Crystal  Space group  Method  Formation energy [eV/atom]  lab value
LiNpVO6  P-1, triclinic  r2SCAN+U  -2.64  -
LaScSe2  R-3m, rhombohedral  r²SCAN  -2.00  -
SrMg2Zn2Ge2  R-3m  r²SCAN  -0.30  -
LaZn3Ga  I4mm, tetragonal  r²SCAN  -0.49  -
SmPO4 (samarium orthophosphate)  P2_1/c, monoclinic  r²SCAN  -3.27  formation enthalpy = -3.396 eV/atom (monazite, powder, 298.15 K, high temperature drop solution calorimetry)
Mg3Pd7  C2/m, monoclinic  r²SCAN  -0.53  -
Eu3Ga5  Cmcm, orthorhombic  r²SCAN  -0.62  -
Ba2AgAuZn  P2_1/m, monoclinic  r²SCAN  -0.44  -
Rb2AgAcBr6  P2_1/c, monoclinic  r2SCAN+rVV10  -1.80  -
Tl3Cu2PaS6  C2/m, monoclinic  r2SCAN+rVV10  -0.73  -
Rb(H2)(SeH)  Pmc2_1, orthorhombic  r2SCAN+rVV10  -0.46  -
Y3Au4Ge2Si2  Immm, orthorhombic  r²SCAN  -0.75  -
Ti2CoNi  Amm2, orthorhombic  r²SCAN  -0.32  -
Tl2PbZrTe4  C2/c, monoclinic  r2SCAN+rVV10  -0.67  -
PbAlIO6  P312, trigonal  r²SCAN  -1.42  -
Nb2Ru3Pt3  Pmmm, orthorhombic  r²SCAN  -0.54  -